Computed values

When Ru substituting for Cu in CuC2N3 (space group Cmcm) (1 in 6) is calculated with r2SCAN+D3(BJ), the net spin moment of the cell is 3 μB and the largest spin moment on one atom is 2.354 μB.
We ran r2SCAN meta-GGA on a Ga_{Fe} center in Li₂FeBr₄ (space group #65) (1 in 4) (remark: doubtful: the cell isn't fully relaxed) and found that its calculated widest gap near the Fermi level is 0.811 eV and its calculated gap between filled and empty levels is 0.380 eV.
We ran r2SCAN meta-GGA on a V_{Hf} (q = 0) center (site 1 of 2) in Hf₃MnN (space group #63) (30-atom cell) and found that its spin polarisation near the Fermi level is -18.33 %, its net spin moment of the cell is 15.14 μB and its largest spin moment on one atom is 3.481 μB.
We ran DFT (PBEsol) on MgSc₂In (space group #47) and found that its lowest optical phonon at the zone centre (negative if imaginary) is 118.8 cm⁻¹.
When SnGeTe2 (space group Pm) is calculated with HSE06 hybrid DFT, the calculated widest gap near the Fermi level is 0.557 eV and the calculated gap between filled and empty levels is 0.557 eV.
We ran optPBE-vdW on a Zn_{V} (q = 0) center (7-fold site) in zinc metavanadate (space group #38) (36-atom cell) and found that its net spin moment of the cell is 1 μB and its largest spin moment on one atom is 1.220 μB.
When La₃Pd₂NiSn₃ (space group #157) is calculated with N12, the density of states within about 0.4 eV of the Fermi level is 0.478 states/eV per atom.
When Ca substituting for Na in NaNiSO4F (space group C2/c) (1 in 4) is calculated with r2SCAN meta-GGA (remark: not the ground state), the substitution energy is -1.4 eV.
We ran r2SCAN meta-GGA on a BaPt₃(112̄0) slab (space group #166) (4.5 Å film) and found that its calculated band gap is 0.0 eV.
We ran HSE06 hybrid DFT on a (111) thin film of Hf₂Co₆B (about 9 Å thick (on the ordered crystal's own axes), with Ir for the outermost Co) (remark: doubtful) and found that its work function is 5.3 eV.
When an In₄SbTe₃(100) slab (space group #139) (9.2 Å film) is calculated with r2SCAN meta-GGA, the surface energy is 0.3 J/m².
When a Rh₄Co(110) slab (space group #87) (8.3 Å film) is calculated with vdW-DF-C09 (remark: doubtful: it includes the strain energy of another functional's geometry), the surface energy is 3.3 J/m².
We ran r2SCAN meta-GGA on the (11-20) surface of La4Te3S (space group R-3m) (10.9 Å film) and found that its surface energy is 0.8 J/m².
We ran DFT (PBEsol) on the (010) surface of YWO4 (space group C2/c) (16.4 Å film) and found that its work function is 3.6 eV.
We ran vdW-DF3-opt1 on a 2D form of scandium(III) iodide and found that its ionization energy is 6.2 eV.
We ran TM on a Zn_{Al} center in YPt₂Al₃ (space group #164) (1 in 27) and found that its density of states within about 0.4 eV of the Fermi level is 0.388 states/eV per atom.
We ran mBEEF on Cd2Hg3Se2TeS2 (space group Pm) and found that its volume is 29 Å³ per atom.
When a sheet of HfS2 is calculated with SCAN, the electron affinity is 5.1 eV.
When SnPb2P2Se6 (space group P3) is calculated with r2SCAN meta-GGA, the bulk modulus is 34 GPa.
When MnCo₅Ga₄ (space group #123) is calculated with DFT (PBEsol), the lowest optical phonon at the zone centre (negative if imaginary) is 83.61 cm⁻¹.
We ran DFT (PBEsol) on Sb substituting for P (site 1 of 2) in hexagonal ZrP (space group P63/mmc) (1 in 16) and found that its density of states within about 0.4 eV of the Fermi level is 0.327 states/eV per atom.
When zinc diarsenide (space group #96) is calculated with HSE06 hybrid DFT, the calculated smallest direct gap is 1.772 eV. Experiment gives ZnAs2 (P21/c) a band gap of 0.92 eV.
We ran r2SCAN meta-GGA on La4Pt2Pd6Al7Ni (space group C2) (close pair) and found that its shortest distance between the two Ni atoms is 2.772 Å.
We ran r2SCAN meta-GGA on Si substituting for Al (next to 1 Al and 3 Te) in GaAl2Te3 (space group C2/m) (1 in 12) (remark: doubtful: it includes the strain energy of another functional's geometry) and found that its substitution energy is 2.0 eV.
When a neutral Ni vacancy (next to 3 Ag and 8 In) in PdNi2Ag3In9 (space group P3m1) (45-atom cell) is calculated with r2SCAN meta-GGA, the mean outward shift of the defect site's first shell of neighbours is -0.021 Å and the largest shift of a host atom is 0.209 Å.
When a neutral Zn vacancy (5-fold site) in Ca2Zn3GaGe4 (space group P-4m2) (30-atom cell) is calculated with HSE06 hybrid DFT, the density of states within about 0.4 eV of the Fermi level is 0.215 states/eV per atom.
When a V_{P} (q = 0) center (site 3 of 3) in InAl₃P₃As (space group #25) (64-atom cell) is calculated with r2SCAN meta-GGA, the calculated widest gap near the Fermi level is 1.178 eV and the calculated gap between filled and empty levels is 0.000 eV.
When a FeRh₅Ga₄(110) slab (space group #123) (8.4 Å film) is calculated with r2SCAN meta-GGA, the surface energy is 1.6 J/m².
We ran HSE06 hybrid DFT on rubidium iron molybdate (space group #147) (remark: not the ground state) and found that its largest spin moment on one atom is 4.202 μB. In experiments on it, the ordered moment is 3.9 μB (for Fe).
When SrLa₄Te₅ (space group #139) is calculated with DFT (PBEsol), the volume is 33 Å³ per atom.
When a SrLaPt₂As₂(112̄0) slab (space group #164) (4.3 Å film) is calculated with r2SCAN+SOC, the work function is 3.5 eV.
When a V_{F} (q = 0) center in CaRhAsF (space group #129) (32-atom cell, from the pure elements) is calculated with HSE06 hybrid DFT (remark: doubtful: it includes the strain energy of another functional's geometry), the formation energy is 5.9 eV.